Calculated properties

orthorhombic Ta4NiAl11 (#21), (001) biaxial strain, ε = +2%
functional: SevenNet-0 (machine-learned potential)
cell volume per atom: 16.0 A^3/atom

orthorhombic Ni2PAs (#38), ordering with Amm2 symmetry, 61% of pairs unlike
functional: MACE-MPA-0 (machine-learned potential)
cell volume per atom: 13.6 A^3/atom

orthorhombic PbZrO3 (#62)
functional: DFT-PBEsol
ρ: 8.257 g cm⁻³
mean nearest-neighbor separation: 2.186 Å
length of lattice vector a: 5.831 Å
b lattice parameter: 8.224 Å
unit-cell edge length c: 5.811 Å
shortest interatomic distance involving Pb: 2.529 Å
measured: PbZrO3 (Pbam): density = 8.3 g/cm³

hexagonal BaScBO3F2 (#190)
functional: SevenNet-0 (machine-learned potential)
bulk modulus: 55 GPa

cubic BiSb (#225)
functional: PET-OMat-S (machine-learned potential)
energy relative to the P2/m phase: 61.40 meV atom⁻¹

PdInSn2 (P-3m1)
functional: WC
N(E) within ~0.2 eV of EF: 0.408 states/eV per atom
average electron speed at the Fermi level: 7.383 10⁵ m/s

orthorhombic Pb2ZrTiO6 (#25), (001) biaxial strain, ε = -1.5%
functional: DFT-PBEsol
longest center-to-vertex distance in the O coordination polyhedron: 2.086 Å
relative change in the (001) interplanar spacing: 2.977 %

Ga3AlO6 (Cm), -1% uniaxial strain along [010]
functional: revPBE+D3(BJ)
theoretical Eg^dir: 2.882 eV
measured: Al0.5Ga1.5O3 (alloy, monoclinic beta, C2/m): band gap = 5.15 eV (film, XPS energy loss onset)